DFT results

formula & symmetry & system & lab value & method & remark & result \\
\hline
α-PbO & P4/nmm & two-dimensional crystal, 3 monolayers & - & HSE06@PBE & - & ionization potential 4.9 eV \\
Ni2GeSi & - & (100) film, about 9 Å thick & - & WC & - & density of states within about 0.2 eV of the Fermi level 0.377 states/eV per atom \\
Fe$_{3}$Ni$_{2}$ & R-3m & (0001)-oriented surface, slab thickness = 8.1 Å & - & DFT (PBE) & - & magnetic moment 2.0 μB/atom \\
Sb$_{2}$Se$_{2}$Te & R3m & neutral v$_{\mathrm{Te}}$, +3% biaxial (0001) strain, 35-atom supercell, elemental reference states & - & MACE-MPA-0+D3(BJ) (machine-learned potential) & - & formation energy 1.4 eV \\
β-TaNO & - & (010)-oriented surface, slab thickness = 7.6 Å & - & DFT (PBE) & - & ionization potential 3.3 eV \\
ZrTi3O8 & Cmmm & (100) surface, 9.9 Å film & - & r²SCAN+rVV10 & - & ionization potential 7.7 eV \\
ordered Mg$_{0.5}$Zn$_{0.5}$O & Pmn2$_{1}$ & neutral v$_{\mathrm{Zn}}$, in-plane biaxial strain of +0.8%, (001) orientation (parent hexagonal {0001}), 32-atom simulation cell & Mg0.5Zn0.5O (alloy, P63mc): band gap = 4.5 eV (film) & PBEsol+D3(BJ) & - & theoretical widest gap near the Fermi level 2.107 eV; theoretical gap between filled and empty levels 0.000 eV \\
TiCrN2 & P4/mmm & (110) surface, 4.2 Å film & - & DFT (PBEsol) & - & density of states within about 0.2 eV of the Fermi level 0.518 states/eV per atom; spin polarisation near the Fermi level 18.48 %; largest spin moment on one atom 1.638 μB \\
In & Im-3m & (110) surface, 5.4 Å film & - & DFT (PBE) & doubtful & density of states within about 0.2 eV of the Fermi level 0.701 states/eV per atom \\
Ga4Sb3P & P-43m & Se substituting for Sb, 16.7% Se & - & PBEsol+D3 & - & density of states within about 0.4 eV of the Fermi level 0.167 states/eV per atom \\
Si2CGe & R3m & Ga substituting for Si (3-fold site), 1 in 14 & - & DFT (PBEsol) & - & substitution energy -0.9 eV \\
Ga$_{2}$AlNP$_{2}$ & Cm & - & - & PET-MAD-S 1.6 (machine-learned potential) & without LO-TO splitting & highest zone-center phonon 648 cm-1 \\
Hg$_{3}$S$_{2}$Te & P3m1 & (11-20)-oriented surface, slab thickness = 6.6 Å & - & r2SCAN meta-GGA & - & mean distance to the nearest neighbour 2.562 Å; distance between the film's outermost nuclei 5.149 Å; shortest distance between two atoms 2.478 Å \\
ordered In$_{0.5}$Ga$_{0.5}$P & Pm & neutral Ga$_{\mathrm{In}}$ (site 1 of 3), 24-atom supercell & - & DFT (PBEsol) & - & mean outward shift of the defect site's first shell of neighbours -0.120 Å; largest shift of a host atom 0.157 Å \\
HfTi & C2/m & - & - & DFT (PBE) & - & formation energy 0.0 eV/atom \\
Hf$_{2}$N$_{2}$ClBr & R3m & two-dimensional crystal, 1L & - & PBE+D3(BJ) & - & formation energy -1.9 eV/atom \\
ScVSi$_{2}$S$_{2}$ & P4mm & neutral Si$_{\mathrm{V}}$, 24-atom supercell & - & r2SCAN meta-GGA & - & density of states within about 0.4 eV of the Fermi level 0.270 states/eV per atom \\
ordered In$_{0.4}$Ga$_{0.6}$As & C2 & - & In0.4Ga0.6As (alloy, F-43m): highest zone-centre phonon = 260 cm⁻¹ (far-infrared reflectivity) & DFT (PBEsol) & without LO-TO splitting & highest zone-center phonon 247 cm-1 \\
full-Heusler Co$_{2}$FeSi & - & neutral v$_{\mathrm{Co}}$, 32-atom supercell & - & DFT (PBEsol) & - & net spin moment of the cell 39.84 μB; largest spin moment on one atom 2.697 μB \\
WMoN2 & P3m1 & - & - & PET-OMAD-S (machine-learned potential) & without LO-TO splitting & highest zone-center phonon 737 cm-1 \\
NaYAsBr & P4/mmm & - & - & DFT (PBE) & - & density of states within about 0.4 eV of the Fermi level 0.031 states/eV per atom \\
β-Sn$_{3}$N$_{4}$ & - & (0001)-oriented surface, slab thickness = 8.6 Å & Sn3N4 (Fd-3m): ionisation energy = 5.9 eV (film) & HSEsol & - & ionization potential 6.5 eV \\
Fe$_{2}$Pt$_{3}$Ni$_{3}$ & P4mm & Au$_{\mathrm{Ni}}$ (next to 4 Fe, 6 Ni and 2 Pt), 8.33% Au-doped & - & DFT (PBEsol) & - & density of states within about 0.4 eV of the Fermi level 0.987 states/eV per atom; spin polarisation near the Fermi level -50.19 %; net spin moment of the cell 36.25 μB; largest spin moment on one atom 3.049 μB \\
VTaC$_{2}$ & R-3m & (10-10)-oriented surface, slab thickness = 3.5 Å & - & PET-MAD-S 1.6 (machine-learned potential) & - & surface energy 2.9 J/m2 \\
TaGe2 & P3212 & neutral Ta-on-Ge antisite, 27-atom cell & - & DFT (PBEsol) & - & density of states within about 0.4 eV of the Fermi level 0.355 states/eV per atom \\
ordered Hf$_{0.5}$Zr$_{0.5}$N & Pm & neutral v$_{\mathrm{Hf}}$ (site 1 of 3), 24-atom supercell & - & DFT (PBEsol) & - & density of states within about 0.4 eV of the Fermi level 0.259 states/eV per atom \\
MnSe2 & Pa-3 & neutral Mn vacancy, 24-atom cell, Mn-rich & - & SevenNet-0 (machine-learned potential) & - & formation energy 1.0 eV \\
rhombohedral ordered K₀.₅Rb₁.₅SeBr₃Cl₃ & #160 & - & - & PBE+D3(BJ) & doubtful & hole mass (harmonic mean over directions) 1.353 m_e \\
SrSbBr & Fdd2 & - & - & SevenNet-0 (machine-learned potential) & - & volume 36 Å³/atom \\
Ni$_{3}$Fe & I4/mmm & (100)-oriented surface, slab thickness = 7.0 Å & - & MEAM (force field) & - & surface energy 2.1 J/m2 \\
Hf4S2Se3Te3 & P3m1 & Nb substituting for Hf (site 3 of 4), 1 in 12 & - & PBE+D3(BJ) & doubtful & density of states within about 0.4 eV of the Fermi level 0.269 states/eV per atom \\
ordered In$_{0.5}$Ga$_{0.5}$Sb & P1 & Zn$_{\mathrm{In}}$ (site 1 of 3), 1 of 6 replaced & - & PBE+D3(BJ) & - & theoretical gap between filled and empty levels 0.000 eV \\